sulvanite-type Cu₃VTe₄, W replacing vanadium, 1-in-4 replacement by r²SCAN => cell parameter a 5.907 Å, avg. dopant–NN distance (4 neighbors) 2.601 Å, change in cell volume per atom 0.107 %
Zr₆ZnSb₂ in P31m by r²SCAN => cell parameter a 7.697 Å, cell parameter along the c axis 3.851 Å
Mn₂AlB₂ MAB phase, Ga replacing B, 1-in-10 replacement by r²SCAN => cell parameter a 3.022 Å, unit-cell edge length b 11.26 Å, cell parameter along the c axis 3.038 Å, avg. dopant–NN distance (2 neighbors) 2.053 Å, change in cell volume per atom 16.03 %
Ga₄Al₂AsSb₅ in C2 by HSE => cell parameter a 13.57 Å, unit-cell edge length b 6.064 Å, cell parameter along the c axis 8.595 Å, density 5.032 g/cm^3, mean NN distance 2.580 Å, interaxial angle β in the conventional cell 108.5 °
BaPdGa in P6₃/mmc, Sr replacing Ba, dopant: Sr, 12.5% by r²SCAN => cell parameter a 4.403 Å, cell parameter along the c axis 9.621 Å, avg. dopant–NN distance (12 neighbors) 3.465 Å, change in cell volume per atom -1.361 %
monazite-type SrSeO₄, Sc replacing Sr, 1-in-4 replacement by HSE => cell parameter a 6.734 Å, unit-cell edge length b 7.529 Å, cell parameter along the c axis 8.246 Å, avg. dopant–NN distance (9 neighbors) 2.523 Å, change in cell volume per atom -3.101 %
Ti₄GaN₂ in Cmcm by r²SCAN => cell parameter a 3.112 Å, unit-cell edge length b 10.34 Å, cell parameter along the c axis 10.75 Å
Cd2OTe in I-42d by r²SCAN => cell parameter a 5.797 Å, cell parameter along the c axis 11.33 Å
Fe₆B₂Si in Immm, Co replacing Fe (10-fold site), 1-in-24 replacement by r²SCAN => cell parameter a 6.685 Å, unit-cell edge length b 6.861 Å, cell parameter along the c axis 7.813 Å, avg. dopant–NN distance (10 neighbors) 2.415 Å, change in cell volume per atom -0.296 %
FeAl in Pm-3m, Cr substituting for Al, 1 in 16 by GGA-PBEsol => cell parameter a 2.837 Å, avg. dopant–NN distance (8 neighbors) 2.405 Å, change in cell volume per atom -0.862 %
Ag13In3 in Amm2, Hg substituting for In (next to 11 Ag and 1 In), 1 in 6 by r²SCAN => cell parameter a 8.366 Å, unit-cell edge length b 8.208 Å, cell parameter along the c axis 8.449 Å, avg. dopant–NN distance (12 neighbors) 2.967 Å, change in cell volume per atom -0.007 %
Re₂SSe₂Te in P-1, Cr replacing Re (next to 3 Re, 1 S, 3 Se and 2 Te), 1-in-12 replacement by r2SCAN+D3(BJ) => cell parameter a 6.638 Å, unit-cell edge length b 6.728 Å, cell parameter along the c axis 6.796 Å, avg. dopant–NN distance (9 neighbors) 2.667 Å, change in cell volume per atom -0.280 %
rock-salt InP in Fm-3m, Te substituting for P, 1 in 27 by r²SCAN => cell parameter a 5.522 Å, avg. dopant–NN distance (6 neighbors) 2.943 Å, change in cell volume per atom 1.453 %
wurtzite GaAs in P6₃mc by r²SCAN => cell parameter a 3.994 Å, cell parameter along the c axis 6.586 Å; vs observed: a = 3.989, c = 6.564 Å (powder)
beta-Ti3Au in Pm-3n, Cr substituting for Ti, 1 in 24 by r²SCAN => cell parameter a 5.083 Å, avg. dopant–NN distance (14 neighbors) 2.939 Å, change in cell volume per atom -0.067 %
Ag₇Cu₂ in C2/m by r²SCAN => cell parameter a 9.550 Å, unit-cell edge length b 2.896 Å, cell parameter along the c axis 11.37 Å, density 10.17 g/cm^3, mean NN distance 2.695 Å, interaxial angle β in the conventional cell 113.6 °
K2Se5 in C2/m by r²SCAN => cell parameter a 10.53 Å, unit-cell edge length b 8.328 Å, cell parameter along the c axis 5.168 Å
LaAg4In8 in C2/m, Pt substituting for Ag (site 2 of 2), 25% Pt by GGA-PBEsol => cell parameter a 11.34 Å, unit-cell edge length b 9.772 Å, cell parameter along the c axis 5.824 Å, avg. dopant–NN distance (10 neighbors) 2.899 Å, change in cell volume per atom -2.465 %
ScZnGaO₄ in Imma, Mg replacing Ga, 1-in-4 replacement by r²SCAN => cell parameter a 5.960 Å, unit-cell edge length b 6.134 Å, cell parameter along the c axis 8.525 Å, avg. dopant–NN distance (6 neighbors) 2.087 Å, change in cell volume per atom 0.319 %
MgYbGa₄ in P-6m2, Ca replacing Yb, 1-in-6 replacement by r²SCAN => cell parameter a 4.356 Å, cell parameter along the c axis 6.946 Å, avg. dopant–NN distance (14 neighbors) 3.164 Å, change in cell volume per atom 0.486 %
Ba₂PtSi in Amm2, Zn replacing Si, 1-in-8 replacement by r²SCAN => cell parameter a 4.521 Å, unit-cell edge length b 5.080 Å, cell parameter along the c axis 10.97 Å, avg. dopant–NN distance (2 neighbors) 2.556 Å, change in cell volume per atom 0.378 %
Ta₂Co₃Al₃ in P-4m2 by GGA-PBEsol => cell parameter a 3.727 Å, cell parameter along the c axis 7.747 Å, density 9.565 g/cm^3, mean NN distance 2.635 Å, average distance between Co and its 12 nearest neighbours 2.666 Å
SnGeSi₂O₈ in Pm, N replacing O (site 2 of 8), dopant: N, 6.25% by r²SCAN => cell parameter a 4.378 Å, unit-cell edge length b 2.872 Å, cell parameter along the c axis 8.870 Å, avg. dopant–NN distance (3 neighbors) 1.855 Å, change in cell volume per atom 0.939 %
Cu₂Bi₅O₁₂ in C2/m by r²SCAN => cell parameter a 12.52 Å, unit-cell edge length b 6.037 Å, cell parameter along the c axis 7.056 Å
SnGe₂As₄ in P-42m by r²SCAN => cell parameter a 5.532 Å, cell parameter along the c axis 5.719 Å
GaAl2PSb2 in P3m1, Mg substituting for Al (next to 4 Sb), 1 in 18 by r²SCAN => cell parameter a 4.199 Å, cell parameter along the c axis 10.38 Å, avg. dopant–NN distance (4 neighbors) 2.711 Å, change in cell volume per atom 0.266 %
Au₅Cu₆Zn in Immm, Hg replacing Au (site 2 of 3), 1-in-15 replacement by r²SCAN => cell parameter a 3.950 Å, unit-cell edge length b 7.288 Å, cell parameter along the c axis 11.96 Å, avg. dopant–NN distance (12 neighbors) 2.774 Å, change in cell volume per atom 0.656 %
BaGaP2O8 in P-3, Ge substituting for P, 1 in 6 by r²SCAN => cell parameter a 5.013 Å, cell parameter along the c axis 7.453 Å, avg. dopant–NN distance (4 neighbors) 1.743 Å, change in cell volume per atom 2.031 %
delafossite LaCuO₂ by GGA-PBEsol => cell parameter a 3.824 Å, cell parameter along the c axis 16.76 Å; vs observed: a = 3.833, c = 17.092 Å (delafossite)
ordered Sn₀.₁₂₅Ge₀.₆₂₅Si₀.₂₅ in Amm2, As replacing Si, 1-in-8 replacement by r²SCAN => cell parameter a 4.063 Å, unit-cell edge length b 8.158 Å, cell parameter along the c axis 11.51 Å, avg. dopant–NN distance (4 neighbors) 2.565 Å, change in cell volume per atom 1.307 %
Hf₃Au₅ in P4/mmm by r²SCAN => cell parameter a 3.523 Å, cell parameter along the c axis 12.01 Å
HfTi₁₅Zn₈N₈ in P3m1 by r²SCAN => cell parameter a 6.038 Å, cell parameter along the c axis 13.34 Å